According to LDA, rhombohedral AlGaN₂ [#160] (ε_biax = +3% in the (0001) plane, all other strains zero) has a mh* (harmonic average over directions) of 0.466 m_0, an E_strained − E_unstrained of 29.16 meV atom⁻¹ and an average in-plane stress (tensile positive) of 13.61 GPa.

According to GGA-PBE, monoclinic InAlHgTe₂Se₂ [#5] (remark: without LO-TO splitting) has a top zone-centre optical mode of 324 1/cm.

According to LDA, rhombohedral ZnCd₃SeTe₃ [#160] has a mh* (harmonic average over directions) of 0.148 m_0.

At the r²SCAN level, berthierite (FeSb₂S₄) [#62] (under biaxial strain of +1.2% in the (001) plane) shows a maximum distance from Fe to its first-shell neighbors of 2.403 Å and a strain component in the direction normal to (001) of -1.154 %.

According to MACE-MPA-0 (machine-learned potential), tetragonal Ga₂Fe₃Cr₃C₂ [#115] has a c44 of 68.67 GPa.

At the MACE-MPA-0 (machine-learned potential) level, tetragonal TiNbSr₂O₆ [#123] (remark: without LO-TO splitting) shows a top zone-centre optical mode of 643 1/cm.

According to r²SCAN, B20 AlPt [#198] has a lattice constant a of 4.878 Å, a density ρ of 12.71 g/cm3, a mean distance to the closest neighbouring atom of 2.604 Å and a shortest Pt nearest-neighbor distance of 2.604 Å. In experiments on it, a = 4.863 Å (FeSi type, powder XRD with LaB6 standard) and the density is 12.8 g/cm³ (X-ray).

At the vdW-DF level, rhombohedral ScCuPCl [#160] (remark: doubtful) shows a DOS within ~0.2 eV of EF of 0.918 states/eV per atom.

At the GGA-PBEsol level, cubic TiSiO₄ [#216] shows a static dielectric constant κ of 5. As measured, Ti0.5Si0.5O2 (alloy) has a static permittivity of 23 (sol-gel film calcined at 600 C, 0.5 kHz to 13 MHz, approximate).

At the r2SCAN+rVV10 level, Mo4SSe3Te4 [Pm] shows a lattice constant a of 5.902 Å, a b of 3.408 Å, a c of 13.62 Å, a density ρ of 7.053 g/cm3, a mean distance to the closest neighbouring atom of 2.570 Å and a lattice parameter β (conventional cell) of 90.02 degrees.

According to LDA, wurtzite GaAs has an E_form of -0.3 eV/atom. Experiment gives GaAs (F-43m) a formation enthalpy of -71 kJ/mol (298 K).

At the GGA-PBEsol level, Pb₂Ni₃Se₂ shandite (under biaxial strain of +0.75% in the (101̄0) plane) shows a DOS within ~0.2 eV of EF of 0.554 states/eV per atom, an E_strained − E_unstrained of 0.564 meV atom⁻¹ and an average in-plane stress (tensile positive) of 0.693 GPa.

According to LDA, α-LiAlO2 [R-3m] (+1% biaxial strain in the (11-20) plane) has a static dielectric constant κ of 11.

At the PET-OMat-S (machine-learned potential) level, VSnO4 [Pnc2] shows a minimum optical phonon frequency ω_min at the Γ point (imaginary modes negative) of -306.1 1/cm.

According to GGA-PBEsol, w-BN [P63mc] (+0.75% biaxial strain in the (0001) plane) has a minimum optical phonon frequency ω_min at the Γ point (imaginary modes negative) of 468.3 1/cm and a mean high-frequency relative permittivity of 4.587. In experiments on unstrained BN (F-43m), the electronic permittivity is 4.5.

According to GGA-PBEsol, tetragonal NbAs [#109] (under biaxial strain of -1% in the (001) plane) has a minimum optical phonon frequency ω_min at the Γ point (imaginary modes negative) of 148.8 1/cm.